TiSi2O6(001) surface (C2, #5) by r2SCAN meta-GGA => E_surf 0.62 J/m^2
W5Ta6Ti(100) surface (Immm, #71) by r2SCAN meta-GGA => E_surf 2.92 J/m^2
HgGeTe (P3m1), neutral Hg vacancy by r2SCAN+rVV10 => total magnetic moment difference (cell with one vacancy minus perfect cell) 0.00 μB
orthorhombic ZrCaO3 (Pnma, #62) by DD-r2SCANH with spin-orbit coupling => computed energy band gap 6.65 eV
Zr3InN2(10-11) surface (P63/mmc, #194) by r2SCAN meta-GGA => E_surf 1.65 J/m^2
ordered In0.875Ga0.125P(311) surface (F-43m, #216) by r2SCAN+rVV10 => E_surf 1.02 J/m^2
Zn3TeSe2 (Cc, #9) by r2SCAN+rVV10 => total magnetic moment per atom 0.00 μB per atom
La2TeI2 (R-3m), (0001) surface by r2SCAN+D4 => workfunction 3.77 eV
Sn3TiO8 (Immm, #71) by rev-vdW-DF2 => ΔEf -2.12 eV per atom
CrP2Se6 (R3, #146) by r2SCAN+rVV10 => mass density 4.47 g/cm3, signed distance to the hull of all other phases (positive above) 22 meV atom⁻¹, crystal binding energy relative to isolated atoms 3.29 eV per atom, N(EF) 0.47 per eV per atom
Al8Cd8Sb8Te7Se(110) surface (P1, #1) by r2SCAN meta-GGA => E_surf 0.51 J/m^2
Ga2Zr (Cmmm, #65) by r2SCAN meta-GGA => V/N 17.7 A^3/atom [measured: volume 17.69 Å³/atom (diffraction)]
monoclinic Ag2CO3 by HSE06 hybrid DFT => total magnetic moment per atom 0.00 μB per atom
Sn2Cu9Y(001) surface (P4/mbm, #127) by r2SCAN meta-GGA => r2SCAN-calculated energy of nondissociative adsorption of H2 -0.28 eV
Sc4BiS2 (Pnma) by r2SCAN meta-GGA (remark: the magnetic order is undecided) => total magnetic moment per atom 0.07 μB per atom
CuY2Sb4 (P-4m2, #115) by r2SCAN+rVV10 => modulus of elasticity in shear 38 GPa, modulus of elasticity 97 GPa
Ni13Co2 (P-1, #2) by r2SCAN meta-GGA => maximum local magnetic moment 2.00 μB, saturation magnetic polarisation Js 0.97 T, absolute spin polarisation at the Fermi level 72 %, energetic preference for ferromagnetism over the lowest-lying alternative ordering 51 meV per magnetic atom
double perovskite CoCa2TeO6 by r2SCAN+U => free energy of adsorption ΔG_ads of OH 0.34 eV, overpotential for water oxidation to O₂ 0.52 V, ΔG(OH* → O*) 1.75 eV, absolute deviation of ΔG_O − ΔG_OH from 1.6 eV 0.15 eV
CdGeI4 (C2/m) by r2SCAN+rVV10 => total magnetic moment per atom 0.00 μB per atom
TlRbSe3 (Cmc21, #36) by r2SCAN+rVV10 => V/N 31.1 A^3/atom
Pr2N (R-3m, #166) by r2SCAN+rVV10 => K0 60 GPa
Ba3Ta5O15 (P4/mbm), (210) surface by r2SCAN meta-GGA => E_surf 1.24 J/m^2
TaY3N4(201) surface (Cmmm, #65) by RPBE => Ead of O using RPBE -1.138 eV
ordered Cd0.75Zn0.25Se (P-43m, #215) by G₀W₀@r2SCAN (with r2SCAN's spin-orbit coupling added) => computed G0W0+SOC direct band gap 1.73 eV, computed G0W0+SOC direct–fundamental gap difference 0.00 eV
Al2TeSe2 (I41md, #109) by r2SCAN meta-GGA => mass density 3.90 g/cm3, signed distance to the hull of all other phases (positive above) -21 meV atom⁻¹, crystal binding energy relative to isolated atoms 3.78 eV per atom
BaSb2O6 (P-31m, #162) by r2SCAN meta-GGA => effective hole mass mh* along the direction of largest mass 5.08 mₑ, energy separation to the next band at the valence band maximum 0.22 eV, minimum VB1–VB2 splitting over states near the VBM 0.01 eV, abs(Ev↑ − Ev↓) 0.00 eV
Li2Ba3In5 (P4/mbm) by r2SCAN meta-GGA => K0 26 GPa
Pr3NbO4Br6 (P63/m) by G₀W₀@r2SCAN (remark: 4f levels left out) => computed electronic energy gap Eg in the G0W0 approximation 4.54 eV
Na2GeTeO6 (R3, #146) by r2SCAN meta-GGA => V/N 12.0 A^3/atom [measured: Na2GeTeO6 (P-31c): volume 11.96 Å³/atom (diffraction)]
Rb3O4F (Immm, #71) by HSE06 hybrid DFT => computed energy band gap 2.07 eV
ScGa7N8 (Cm), interstitial Co by the study of a defect (r2SCAN, against HSE06's band edges) => formation energy of the defect with the Fermi level at mid-gap, under growth conditions that favour it 3.51 eV, interstitial E_f at EF = Eg/2 (elemental chemical potential) 3.41 eV
MgO (Fm-3m) by HSE06 hybrid DFT => computed direct band gap 6.56 eV, mass density 3.61 g/cm3, signed distance to the hull of all other phases (positive above) -1504 meV atom⁻¹ [measured: band gap 8.0 eV (NaCl type), density 3.58 g/cm³ (periclase, 298 K)]